compound; symmetry; theory; average volume per atom [Å^3/atom]; experiment
Ni3Ru2Al6; Immm; DFT (r2SCAN); 13.1; -
LuP2O2N3; P2_1/c; DFT (r2SCAN); 11.1; -
PdTiRuO6; Cmmm; DFT (r2SCAN); 10.6; -
NbTaN2; Pmm2; DFT (r2SCAN); 10.8; -
Ga6La4O15; Ima2; DFT (r2SCAN); 13.6; volume = 13.54 Å³/atom (293 K, diffraction)
Cd3SiAs2S2; P-4m2; DFT (r2SCAN); 24.7; -
HfZrO4; P21/c; r2SCAN+rVV10; 12.6; -
InKS2; P2_12_12_1; r2SCAN+rVV10; 27.6; InKS2 (C2/c): volume = 27.91 Å³/atom (diffraction)